| crystal | space group | case | method | volume [Å³/atom] | measured |
|---|---|---|---|---|---|
| IrCu3 | C2/m | - | DFT-PBEsol | 12 | - |
| LaYN2 | P-1 | - | WC | 16 | - |
| cubic GeTe | - | - | DFT-PBEsol | 26 | volume = 26.81 Å³/atom (diffraction) |
| NbAs2 | C2/m | - | DFT-PBEsol | 18 | volume = 18.01 Å³/atom (295 K, diffraction) |
| PbSiO4 | I-4 | - | DFT-PBEsol | 18 | - |
| ordered ZnSe0.75Te0.25 | Cm | - | SevenNet-0 (machine-learned potential) | 25 | - |
| MgCd3O4 | P-43m | - | DFT-PBE | 16 | - |
| MgZn3O4 | P3m1 | +1.5% uniaxial strain along [0001] | rigid-ion Morse (force field) | 12 | - |
| CrTi2VC4 | C2/m | - | GFN1-xTB (tight binding) | 9 | - |
| Ba4Ti3O10 | Cmce | at 6 GPa | DFT-PBEsol | 13 | - |
| rutile VO2 | P42/mnm | +0.8% biaxial strain in the (100) plane | SevenNet-0 (machine-learned potential) | 10 | unstrained VO2 (P42/mnm): volume = 9.77 Å³/atom (diffraction) |
| HgSnSb2Te5 | P3m1 | - | rev-vdW-DF2 | 31 | - |